MgZn3Se4 (space group P-43m)
functional: HSE06
calculated direct band gap: 2.64 eV

YZr3Pt4Sn3Sb (space group P-43m)
functional: HSE06
calculated direct band gap: 1.31 eV
calculated band gap with SOC: 1.15 eV

Be5Si2N6 (space group C2/c)
functional: r2SCAN
calculated direct band gap: 5.69 eV

Sr2Pb (space group Pnma)
functional: HSE06
calculated direct band gap: 0.22 eV
theoretical density: 5.38 g/cm^3
formation energy with respect to competing phases: -69 meV/atom

Li2Ca3O4 (space group R-3m)
functional: HSE06
calculated direct band gap: 6.17 eV
theoretical density: 3.06 g/cm^3
formation energy with respect to competing phases: 16 meV/atom

In2TiSe5 (space group P-1)
functional: HSE06
calculated direct band gap: 1.01 eV

Mg7SiN6 (space group Ibam)
functional: r2SCAN
calculated direct band gap: 2.40 eV

Ca7Si16O39 (space group R3)
functional: r2SCAN
calculated direct band gap: 3.55 eV

AgCrP2S6 (silver chromium thiophosphate) (space group P-31c)
functional: HSE06
calculated direct band gap: 1.99 eV
lab value: AgCrP2S6 (P2/c): optical gap 1.32 eV (300 K, absorption onset from transmission and reflection)

(H3O)NO3 (space group Pna21)
functional: HSE06
calculated direct band gap: 5.91 eV

KHTe (space group Pbca)
functional: HSE06+D3
calculated direct band gap: 3.33 eV
theoretical density: 3.28 g/cm^3
formation energy with respect to competing phases: 91 meV/atom

GaVO4 (gallium vanadate) (space group C2/m)
functional: r2SCAN+U
calculated direct band gap: 2.72 eV
calculated band gap with SOC: 2.60 eV

SnGeB6 (space group Imma)
functional: HSE06
calculated direct band gap: 1.23 eV
calculated band gap with SOC: 0.91 eV
theoretical density: 4.66 g/cm^3
formation energy with respect to competing phases: 72 meV/atom

SnSb2Te4 (space group R-3m)
functional: HSE06
calculated direct band gap: 0.46 eV

Be2AlPSe2 (space group P6_3mc)
functional: HSE06
calculated direct band gap: 3.03 eV
calculated band gap with SOC: 2.98 eV
theoretical density: 3.54 g/cm^3
formation energy with respect to competing phases: 61 meV/atom

InGaTeO6 (space group P312)
functional: HSE06
calculated direct band gap: 3.61 eV
theoretical density: 6.61 g/cm^3
formation energy with respect to competing phases: 15 meV/atom

orthorhombic lanthanum lutetium oxide
functional: HSE06
calculated direct band gap: 6.37 eV
lab value: optical gap 5.6 eV (at an unstated temperature, on a single crystal)

AlHf6O9N3 (space group R3)
functional: HSE06
calculated direct band gap: 4.85 eV

Mg4P6N12Te (space group P63mc)
functional: HSE06
calculated direct band gap: 4.98 eV

Zn5(NH3)2(NO3)2(OH)8 (space group C2/m)
functional: HSE06
calculated direct band gap: 5.03 eV

Nd2ScInO6 (space group P31m)
functional: HSE06
remark: 4f levels left out
calculated direct band gap: 4.32 eV

OsBeSi (space group Fdd2)
functional: HSE06
calculated direct band gap: 1.79 eV
calculated band gap with SOC: 1.60 eV

NaCaPbInSe4 (space group Imma)
functional: HSE06
calculated direct band gap: 0.99 eV

BiAsO4 (bismuth arsenate) (space group P2_1/m)
functional: HSE06
calculated direct band gap: 5.00 eV
calculated band gap with SOC: 4.36 eV